Formula; Symmetry; Case; expt.; Theory; Remark; Result
zinc-blende SiGe; F-43m; -; -; GGA-PBEsol; -; "longitudinal speed of sound in a polycrystal 6.342 km/s; transverse speed of sound in a polycrystal 3.815 km/s; elastic Debye temperature 453.7 K"
VMn; Pm-3m; -; -; PET-OMat-S (machine-learned potential); -; "longitudinal speed of sound in a polycrystal 7.113 km/s; transverse speed of sound in a polycrystal 3.942 km/s; elastic Debye temperature 573.5 K"
L21 SnCo2Ti; -; -; -; SevenNet-0 (machine-learned potential); -; "longitudinal speed of sound in a polycrystal 4.686 km/s; transverse speed of sound in a polycrystal 1.339 km/s; elastic Debye temperature 188.1 K"
B1 magnesium oxide; -; -; longitudinal speed of sound 9.708 km/s (rock salt, 298 K, Hill average from single-crystal constants, ultrasonic pulse), transverse speed of sound 6.05 km/s (298 K), Debye temperature 942 K (periclase, 298 K, from elastic constants, from room-temperature elastic data); MACE-MPA-0 (machine-learned potential); -; "longitudinal speed of sound in a polycrystal 9.300 km/s; transverse speed of sound in a polycrystal 5.739 km/s; elastic Debye temperature 885.6 K"
fcc copper; -; -; longitudinal speed of sound 5.01 km/s (298 K), transverse speed of sound 2.325 km/s (298 K, annealed), Debye temperature 315 K (3-layer polytype, calorimetric, Debye curve matched to heat capacity at half of 3R); CHGNet 0.3.0 (machine-learned potential); -; "longitudinal speed of sound in a polycrystal 4.877 km/s; transverse speed of sound in a polycrystal 1.867 km/s; elastic Debye temperature 276.7 K"
inverse perovskite InTi3C; -; -; -; MACE-MPA-0 (machine-learned potential); -; "longitudinal speed of sound in a polycrystal 6.147 km/s; transverse speed of sound in a polycrystal 3.589 km/s; elastic Debye temperature 479.4 K"
Al4ZnMgS8; F-43m, no. 216; -; -; MACE-MPA-0 (machine-learned potential); -; "longitudinal speed of sound in a polycrystal 7.089 km/s; transverse speed of sound in a polycrystal 3.751 km/s; elastic Debye temperature 469.9 K"
L12 ScGa3; Pm-3m; -; -; GGA-PBE; -; "longitudinal speed of sound in a polycrystal 4.473 km/s; transverse speed of sound in a polycrystal 2.447 km/s; elastic Debye temperature 312.5 K"
cubic antiperovskite Ca3NSb; -; -; -; MACE-MPA-0 (machine-learned potential); -; "longitudinal speed of sound in a polycrystal 5.668 km/s; transverse speed of sound in a polycrystal 3.466 km/s; elastic Debye temperature 400.2 K"
SnNiSe; P213, no. 198; -; -; MACE-MPA-0 (machine-learned potential); -; "longitudinal speed of sound in a polycrystal 4.311 km/s; transverse speed of sound in a polycrystal 2.245 km/s; elastic Debye temperature 280.7 K"
PtAs2; Pa-3; -; Debye temperature 325 K (approximate); SevenNet-0 (machine-learned potential); -; "longitudinal speed of sound in a polycrystal 4.046 km/s; transverse speed of sound in a polycrystal 1.603 km/s; elastic Debye temperature 204.3 K"
pyrite-type germania; -; -; "GeO2 (amorphous): transverse speed of sound 2.21 km/s (290 K); GeO2 (rutile, P42/mnm): longitudinal speed of sound 8.56 km/s (298 K); GeO2 (tetragonal, P42/mnm): Debye temperature 870 K"; PET-OMat-S (machine-learned potential); -; "longitudinal speed of sound in a polycrystal 8.065 km/s; transverse speed of sound in a polycrystal 4.664 km/s; elastic Debye temperature 740.2 K"
Ag7Li; Fm-3m, no. 225; fixed LiPd7 cell; -; PET-OMAD-S (machine-learned potential); -; "longitudinal speed of sound in a polycrystal 5.036 km/s; transverse speed of sound in a polycrystal 2.368 km/s; elastic Debye temperature 327.5 K"
rock-salt niobium monocarbide; Fm-3m, no. 225; -; Debye temperature 740 K (NaCl type, from elastic constants); PET-OMAD-S (machine-learned potential); -; "longitudinal speed of sound in a polycrystal 7.491 km/s; transverse speed of sound in a polycrystal 4.117 km/s; elastic Debye temperature 613.9 K"
cubic strontium stannate; Pm-3m, no. 221; -; -; PET-OMAD-S (machine-learned potential); -; "longitudinal speed of sound in a polycrystal 6.599 km/s; transverse speed of sound in a polycrystal 3.811 km/s; elastic Debye temperature 530.7 K"
R8 germanium; -; -; "Ge (Fd-3m): longitudinal speed of sound 5.4 km/s, Debye temperature 374 K (pure); Ge (cubic, Fd-3m): transverse speed of sound 3.2 km/s"; GGA-PBE; -; "longitudinal speed of sound in a polycrystal 4.385 km/s; transverse speed of sound in a polycrystal 2.639 km/s; elastic Debye temperature 311.8 K"
B1 barium telluride; -; -; -; MACE-MPA-0 (machine-learned potential); -; "longitudinal speed of sound in a polycrystal 3.363 km/s; transverse speed of sound in a polycrystal 1.953 km/s; elastic Debye temperature 182.2 K"
beta-magnesium silicide; -; -; Debye temperature 578 K (from elastic constants, from measured elastic constants); GGA-PBEsol; -; "longitudinal speed of sound in a polycrystal 7.646 km/s; transverse speed of sound in a polycrystal 4.789 km/s; elastic Debye temperature 568.6 K"
chromium dihydride; Fm-3m, no. 225; -; -; MACE-MPA-0 (machine-learned potential); not the ground state; "longitudinal speed of sound in a polycrystal 6.213 km/s; transverse speed of sound in a polycrystal 3.725 km/s; elastic Debye temperature 684.1 K"
VMg7; Fm-3m, no. 225; -; -; MACE-MPA-0 (machine-learned potential); not the ground state; "longitudinal speed of sound in a polycrystal 5.649 km/s; transverse speed of sound in a polycrystal 3.062 km/s; elastic Debye temperature 364.8 K"
In3PAs2; P3m1, no. 156; -; -; GGA-PBE; doubtful: the k-mesh, or the interpolation on it, may be too coarse; "longitudinal speed of sound in a polycrystal 3.966 km/s; transverse speed of sound in a polycrystal 2.051 km/s; elastic Debye temperature 223.6 K"
FeTiLa2O6; Fm-3m, no. 225; -; -; PET-OMat-S (machine-learned potential); -; "longitudinal speed of sound in a polycrystal 6.167 km/s; transverse speed of sound in a polycrystal 3.363 km/s; elastic Debye temperature 487.5 K"
BTO; Pm-3m, no. 221; fixed BaSnO3 cell; unstrained BaTiO3 (P4mm): longitudinal speed of sound 5470 m/s (298 K, poled ceramic, along poling axis, constant D (piezoelectrically stiffened)), transverse speed of sound 3.16 km/s (ceramic, poled, 90° cut to poling axis); PET-OMat-S (machine-learned potential); -; "longitudinal speed of sound in a polycrystal 6.000 km/s; transverse speed of sound in a polycrystal 3.709 km/s; elastic Debye temperature 497.1 K"
NiAs-type MoN; P63/mmc; -; -; DFT-LDA; doubtful; longitudinal speed of sound in a polycrystal 7.814 km/s